First-principles data

PET-OMat-S+D3(BJ) (machine-learned potential) run on WMo3S5Se3 (Pm), +2.25% shear strain between [010] and [001] finished: E(ε) − E(0) = 0.456 meV atom⁻¹, shear stress τ = 0.344 GPa
DFT-PBE run on CdCoO2 (P-4m2, #115), +0.5% uniaxial strain along [110] (remark: doubtful) finished: DOS within ~0.4 eV of EF = 0.336 states/eV per atom
DFT-r2SCAN run on lanthanum chromium triantimonide (LaCrSb3) (Pbcm, #57) finished: total magnetic moment per atom = 0.55 μ_B/atom; vs lab value: net moment = 0.322 μB/atom (roughly, in 5 T along the easy axis, at 2 K, by SQUID magnetometry, on a single crystal)
MACE-MPA-0 (machine-learned potential) run on Ti4CoNi3Si4 (Pm, #6) finished: K0 = 168 GPa